Calculated properties

Calculations on CoPdNi2Si8 (space group Cm) (+0.8% biaxial strain in the (010) plane) with r2SCAN yield a mean density of states in a window of roughly ±0.4 eV centred on EF of 0.198 states/eV per atom, a strain-induced change in total energy of 1.467 meV per atom and a mean biaxial stress (tension positive) of 2.207 GPa.
Experimentally, Sn (I41/amd) has a volume of 27.06 Å³/atom (298 K, diffraction). With PBE, we obtain for simple cubic Sn a V/N of 30 Å3/atom.
Calculations on trigonal La₃ScO₆ (space group P3m1) with PBEsol yield a CBM effective mass of 1.42 m_0.
Calculations on MgAg2SiS4 (space group P1) with PBEsol yield a ρ of 3.902 g cm⁻³, a mean nearest-neighbour distance of 2.260 Å, an a-axis lattice constant of 6.720 Å, a b-axis lattice constant of 6.782 Å and a length of lattice vector c of 7.832 Å.
Calculations on cubic Laves phase CaPd₂ (at the lattice parameters of EuPd₂) with r2SCAN+rVV10 yield a mean density of states in a window of roughly ±0.2 eV centred on EF of 0.509 states/eV per atom.
With PBEsol, we obtain for orthorhombic ordered Hf₀.₅Zr₀.₅O₂ (space group Pmmn) (P = 1.5 GPa) a calculated energy band gap of 4.2 eV.
With rev-vdW-DF2, we obtain for In2PCl (space group P-6m2) a heat of formation of -0.3 eV per atom.
With HSE06@PBE, we obtain for rhombohedral ordered Ga₀.₅Al₀.₅Sb (space group R3m) a calculated direct band gap of 0.623 eV.
With PBEsol, we obtain for Ca2AlNbO6 (space group P4/mmm) a V/N of 11 Å3/atom.
Calculations on NbWSi4 (space group Amm2) (-1.2% biaxial strain in the (010) plane) with PBEsol yield a mean density of states in a window of roughly ±0.2 eV centred on EF of 0.572 states/eV per atom and a mean biaxial stress (tension positive) of -4.085 GPa.
With HSE06@PBE, we obtain for AlB2N2P (space group Cm) (-0.5% uniaxial strain along [001]) a calculated energy band gap of 1.6 eV.
In experiments on In (I4/mmm), the volume is 26.14 Å³/atom (diffraction). Calculations on rhombohedral In (space group R3̄m) with PBE (remark: doubtful: it relaxed to a cell whose proportions differ from the given one's by over 8%) yield a V/N of 27 Å3/atom.
With PW91, we obtain for Cr3Ge (space group Pm-3n) (-3% uniaxial strain along [110]) a mean density of states in a window of roughly ±0.2 eV centred on EF of 0.735 states/eV per atom.
With LDA, we obtain for tetragonal CdSnZnO₃ (space group P4mm) a V/N of 14 Å3/atom.
In the lab, unstrained Ta3Au (Pm-3n) shows a volume of 17.78 Å³/atom (diffraction). With EAM (force field), we obtain for A15 Ta₃Au ((110) in-plane biaxial strain of +1.5%) a V/N of 19 Å3/atom.
With PBE, we obtain for tetragonal LaTaO₄ (space group P4̄m2) a calculated direct band gap of 2.660 eV.
With PBE, we obtain for rhombohedral InGaNAs (space group R3m) a calculated energy band gap of 0.0 eV.
Calculations on MnCoPd (space group P3m1) with SevenNet-0 (machine-learned potential) yield a V/N of 12 Å3/atom.
Calculations on TaNb3Co8 (space group R3m) with BLYP yield a mean density of states in a window of roughly ±0.4 eV centred on EF of 1.482 states/eV per atom.
With MACE-MPA-0 (machine-learned potential), we obtain for monoclinic Sr₂HfZrO₆ (space group P2₁/c) ((001) in-plane biaxial strain of +0.8%) a strain-induced change in total energy of 1.613 meV per atom and a mean biaxial stress (tension positive) of 2.262 GPa.
Calculations on tetragonal Y₂PdO₄ (space group I4/mmm) with MACE-MPA-0 (machine-learned potential) yield a bulk elastic modulus of 153 GPa.
With SevenNet-0 (machine-learned potential), we obtain for Mg4Se3Te (space group Cm) a heat of formation of -1.1 eV per atom.
With PBE, we obtain for monoclinic MgCoO₂ (space group Cm) an average distance from the Co site to its 4 nearest neighbors of 1.989 Å.
With MACE-MPA-0 (machine-learned potential), we obtain for orthorhombic ordered Si₀.₅Ge₀.₅ (space group Pmma) ((100) in-plane biaxial strain of -1.2%) a lowest ω_opt(Γ) (< 0 if imaginary) of 106.9 cm⁻¹.